First-principles data

With PBE0@PBE, we obtain for potassium tungsten oxide (K₂WO₄) (space group C2/m, #12) ((001) in-plane biaxial strain of -0.8%) a computed band-gap energy of 7.01 eV.
Calculations on alpha-PbO (space group P4/nmm, #129) with HSE06@PBE yield a computed band-gap energy of 1.98 eV. Experimentally, it has a band gap of 1.9 eV (tetragonal alpha-PbO, optical measurement).
Calculations on KBe2BO3F2 (space group R32) with HSE06@PBE yield a computed band-gap energy of 8.03 eV. Measurements on it find an optical gap of 9.7 eV (7 K, lowest).
With GGA-PBE, we obtain for a two-dimensional structure of PdPtAsI a computed band-gap energy of 0.00 eV.
Calculations on Al2ScN3 (space group P3m1) with vdW-DF2 yield a computed band-gap energy of 3.02 eV.
Calculations on ZnSiN2 (space group P3m1) (at 5 GPa) with GW (G₀W₀@PBE) yield a computed band-gap energy of 2.21 eV.
Calculations on cubic BaTiO₃ ((001) in-plane biaxial strain of +1.5%) with HSE06 yield a computed band-gap energy of 3.04 eV. Experiment gives unstrained BaTiO3 (Pm-3m) a band gap of 3.41 eV (thermal gap from high-temperature equilibrium conductivity (above 600 C), conductivity minimum vs PO2).
Calculations on Cs2Zn3N2S (space group P6/mmm) with HSE06@PBE yield a computed band-gap energy of 1.40 eV.